{"formula": "GdTaSi", "sg": "I4/mmm, no. 139", "xc": "DFT (r2SCAN)", "magnetic moment per atom [μ_B/atom]": 0.00}
{"formula": "Ti2GeO6", "sg": "P-31m", "xc": "B3LYP", "magnetic moment per atom [μ_B/atom]": 0.00}
{"formula": "TiAl3-type VPt3", "xc": "DFT (r2SCAN)", "magnetic moment per atom [μ_B/atom]": 0.00, "experiment": "saturation moment per atom 0.025 μB (4.2 K, high-field magnetization to 150 kOe)"}
{"formula": "ordered K0.75Li0.25Au2", "sg": "R3m, no. 160", "xc": "DFT (r2SCAN)", "magnetic moment per atom [μ_B/atom]": 0.00}
{"formula": "Zr2SiSb3", "sg": "P-4m2, no. 115", "xc": "DFT (r2SCAN)", "magnetic moment per atom [μ_B/atom]": 0.00}
{"formula": "Dion–Jacobson layered perovskite RbCa2Nb3O10", "xc": "hybrid DFT (HSE06)", "magnetic moment per atom [μ_B/atom]": 0.00}
{"formula": "Y5Pd2In4", "sg": "Pbam, no. 55", "xc": "DFT (r2SCAN)", "magnetic moment per atom [μ_B/atom]": 0.00}
{"formula": "Al2Te4O11", "sg": "P2_1/c, no. 14", "xc": "hybrid DFT (HSE06)", "magnetic moment per atom [μ_B/atom]": 0.00}
{"formula": "Sr2IrAl", "sg": "R3m, no. 160", "xc": "rev-vdW-DF2", "magnetic moment per atom [μ_B/atom]": 0.00}
{"formula": "KHf3Te6", "sg": "P-3m1", "xc": "DFT (r2SCAN)", "magnetic moment per atom [μ_B/atom]": 0.00}
{"formula": "Nd2C2S", "sg": "C2/c, no. 15", "xc": "hybrid DFT (HSE06)", "remark": "4f moments left out", "magnetic moment per atom [μ_B/atom]": 0.00}
{"formula": "FeO", "sg": "Immm", "xc": "r2SCAN+U", "remark": "the magnetic order is undecided", "magnetic moment per atom [μ_B/atom]": 0.00}